AlGaN2 in P3m1, (0001) plane strained biaxially by +0.8%; LDA; direction-averaged hole mass mh (harmonic mean): 0.751 m_0; E(ε) − E(0): 1.913 meV atom⁻¹; mean in-plane normal stress in the tension-positive convention: 3.544 GPa
C2HfZr in P4/mmm; r²SCAN; E_form: -1.1 eV/atom
KLaO6Zr2 in I-42m, biaxially strained by +4.5% in the (100) plane, cell otherwise fixed; GGA-PBE; direction-averaged hole mass mh (harmonic mean): 1.454 m_0
FeGe2LaPt in I-4m2; MACE-MPA-0 (machine-learned potential) (remark: without LO-TO splitting); highest-frequency Γ mode without LO–TO splitting: 204 cm^-1
3C-SiC in F-43m, +3% uniaxial strain along [110], other dimensions held; GW (G₀W₀@PBE); calculated min. direct gap: 5.284 eV; vs lab value: unstrained SiC (cubic, F-43m): smallest direct gap = 6.0 eV (300 K)
Cr2MgSe4 in Fd-3m; GGA-PBE; largest local spin magnetic moment μ_spin: 2.997 Bohr magnetons
wurtzite boron nitride; GW (G₀W₀@PBEsol); calculated min. direct gap: 10.24 eV; vs lab value: BN (hexagonal (h-BN), P63/mmc): smallest direct gap = 6.4 eV (film, 300 K, photocurrent spectroscopy)
TiMo4Cr3N8 in P3m1, at 6 GPa; r²SCAN; atomic volume: 9 Å³ per atom